Experiment gives SiO2 (P3121) a volume of 12.56 Å³/atom (diffraction). revPBE gives silicon(IV) oxide [I41/amd] a V/N of 8.9 Å3/atom.
PBE+D3 predicts that Al3PAs2 [Imm2] ([010] axis strained uniaxially by -1.5%) has a calculated minimum direct band gap of 1.657 eV.
rev-vdW-DF2 gives GeSi4C5 [R3m] (at 3 GPa) an average DOS within approximately ±0.2 eV of the Fermi level of 0.167 states/eV per atom.
GGA-PBEsol predicts that HfZrO4 [P21/m] (-1% uniaxial strain along [100]) has a ΔE vs. the undeformed cell of 1.203 meV/atom and a uniaxial stress (tension positive) of -3.297 GPa.
GGA-PBE gives GeSiCSn [P3m1] a V/N of 19.0 Å3/atom.
BLYP predicts that Ti4CN3 [Pm-3m] (under 7.5 GPa) has an average DOS within approximately ±0.2 eV of the Fermi level of 0.400 states/eV per atom.
MACE-MPA-0 (machine-learned potential) predicts that IrPt [R-3m] (biaxially strained by +3% in the (10-10) plane) has a ΔE vs. the undeformed cell of 37.30 meV/atom and an average in-plane stress (tensile positive) of 12.51 GPa.
r²SCAN gives spinel manganese thiochromite [Fd-3m] (remark: not the ground state) an average electron effective mass of 0.58 m_0.
PBE+U predicts that KFeZn3F9 [P-6c2] has a calculated E_CBM − E_VBM over the mesh k-points only (may exceed the true Eg, taken as 0 if below 0.1 eV) of 1.95 eV.
Experiment gives AlTaO4 (C2/m) a volume of 11.73 Å³/atom (diffraction). r²SCAN gives aluminum orthotantalate [P2/c] a V/N of 10.0 Å3/atom.
PET-MAD-S 1.6 (machine-learned potential) predicts that CuAu-ordered In0.5Ga0.5Sb has a formation energy per atom of -0.22 eV/atom.
PET-OMat-S (machine-learned potential) predicts that ZrCoAs [F-43m] has a VRH shear modulus G of 83.35 GPa, a Hill-averaged Young's modulus of 206.8 GPa, an elastic stiffness c11 of 254.8 GPa, an elastic stiffness c12 of 72.17 GPa, an elastic stiffness c44 of 78.44 GPa and a Poisson's ratio from the Hill-averaged bulk and shear moduli of 0.241.
GGA-PBEsol gives a freestanding sheet of SnNiBr4 an ionization energy of 5.72 eV.
When unstrained MnTe2 (cubic, Pa-3) is measured, the ordered moment is 5 μB (for Mn, 4.2 K). GGA-PBE predicts that manganese ditelluride [Pa-3] ((110) biaxial strain, ε∥ = +3%, ε⊥ = 0) has an average DOS within approximately ±0.4 eV of the Fermi level of 0.681 states/eV per atom, a spin polarization near EF of -11.61 %, a maximum local spin moment of 3.522 μ_B and an average in-plane stress (tensile positive) of 2.978 GPa.
MEAM (force field) predicts that Fe3Co2Mn [P4/mmm] (biaxially strained by -2% in the (001) plane) has a V/N of 11.6 Å3/atom.
GGA-PBEsol gives CoPt2NiSi4 [Pm] an average DOS within approximately ±0.2 eV of the Fermi level of 0.288 states/eV per atom.